Within PBEsol, KLiTlSb [R3m] is found to have a volume of 31 Å³/atom.
Ruddlesden-Popper Ba2ZrO4 (uniaxially strained by +2% along [100]) was studied in vdW-DF, where its volume equals 18 Å³/atom. Measurements on unstrained Ba2ZrO4 (I4/mmm) find a volume of 17.16 Å³/atom (diffraction).
Ta3W2 [I4/mmm] was studied in HSE06, where its volume equals 17 Å³/atom.
Ti2CuZn [Cmmm] was studied in r2SCAN, where its volume equals 15 Å³/atom.
Hf3GeO8 [P-43m] was studied in r2SCAN, where its volume equals 11 Å³/atom.
ordered Sn0.2Si0.8C [I-4] was studied in PET-OMAD-S+D3(BJ) (machine-learned potential), where its volume equals 11 Å³/atom.
LiZrRhSn [F-43m] was studied in r2SCAN, where its volume equals 17 Å³/atom.
ZrNi2Al [P6_3/mmc] was studied in WC, where its volume equals 14 Å³/atom.
Within HSE06, AgCl [P63mc] is found to have a volume of 28 Å³/atom. As measured, AgCl (Fm-3m) has a volume of 21.33 Å³/atom (diffraction).
Within revTPSS, MgHf2Pt2 [Immm] is found to have a volume of 18 Å³/atom.
Within r2SCAN, RbCuS [I4/mmm] is found to have a volume of 33 Å³/atom.
Within GFN1-xTB (tight binding), Ge13C [I-4m2] (+1% biaxial strain in the (001) plane) is found to have a volume of 23 Å³/atom.
Within PBEsol, AlLaRu2Ge2 [P4mm] is found to have a volume of 19 Å³/atom.
Within MACE-MPA-0 (machine-learned potential), RbCeS2 [R-3m] is found to have a volume of 30 Å³/atom. Measurements on it find a volume of 29.77 Å³/atom (293 K, diffraction).
HfLi [P4/nmm] was studied in PBEsol, where its volume equals 21 Å³/atom.
Within optB88-vdW, Hf2Sn [I4/mmm] is found to have a volume of 22 Å³/atom.
antiperovskite Sr3SnO [Pm-3m] (+1.6% uniaxial strain along [001]) was studied in PBEsol+D3, where its volume equals 26 Å³/atom.
YLu3Co4C4 [I-42m] was studied in PBEsol, where its volume equals 14 Å³/atom.
Within PBEsol, ScCu2 [P6/mmm] is found to have a volume of 15 Å³/atom.
TiCu2Ir [Fm-3m] was studied in PBEsol, where its volume equals 13 Å³/atom.
Within r2SCAN+D3(BJ)-ATM, KRbTiF4Cl2 [Cm] is found to have a volume of 20 Å³/atom.
Within HISS, ScAgCuIn [F-43m] (-1% isotropic strain within the (001) plane) is found to have a volume of 18 Å³/atom.
Within HSE06+D3, NaTlO [R-3m] is found to have a volume of 19 Å³/atom.
Within r2SCAN+SOC, ordered RbAu3Si0.5Ge0.5 [R3m] is found to have a volume of 24 Å³/atom.
Within HSE06, BaPtSnSi2 [I4mm] is found to have a volume of 22 Å³/atom.
potassium niobate (KNbO3) [Amm2] (-2.4% isotropic strain within the (001) plane) was studied in r2SCAN, where its volume equals 13 Å³/atom. In the lab, unstrained KNbO3 (Amm2) shows a volume of 12.94 Å³/atom (diffraction).
Within AM05, KNa2Sb [Fm-3m] is found to have a volume of 29 Å³/atom.
Within PET-OMat-S (machine-learned potential), W5MoN6 [P-62m] is found to have a volume of 10 Å³/atom.
Rh2Au3 [I4/mmm] was studied in PET-OMat-S (machine-learned potential), where its volume equals 16 Å³/atom.
ordered ZnSn0.5Si0.5As2 [I-4] was studied in PBEsol, where its volume equals 23 Å³/atom.
Within PET-MAD-S 1.6 (machine-learned potential), ordered Mg0.25Hg0.75S0.5Te0.5 [R3m] is found to have a volume of 30 Å³/atom.
Ba3SSe2 [Immm] was studied in PBEsol+D3(BJ), where its volume equals 33 Å³/atom.